Calculated properties

HSE predicts that SrPb3Po4 (Pm-3m) has a computed energy band gap of 0.82 eV.
r²SCAN gives ordered GaP0.5As0.5 (P3m1) (in the In2PAs lattice) a computed energy band gap of 0.00 eV. In experiments on unstrained GaP0.5As0.5 (alloy, F-43m), the band gap is 2.0 eV (300 K).
HSE predicts that Cu4CdHgBr8 (Amm2) has a computed energy band gap of 1.89 eV.
PBEsol+DMFT gives PbVS3 (Cmc21) (on the lattice of BaVS3) a computed energy band gap of 0.00 eV.
HSE predicts that Y3NiZn2Al3 (P-62m) (under uniaxial strain of +2% in the [0001] direction, other dimensions fixed) has a computed energy band gap of 0.00 eV.
DFT-LDA predicts that SnZrSSe3 (P2_1/m) has a computed energy band gap of 0.44 eV.
HSE gives SnGeSi3 (Imm2) a computed energy band gap of 0.89 eV.
r²SCAN predicts that rocksalt LaN (Fm-3m) has a computed energy band gap of 0.20 eV.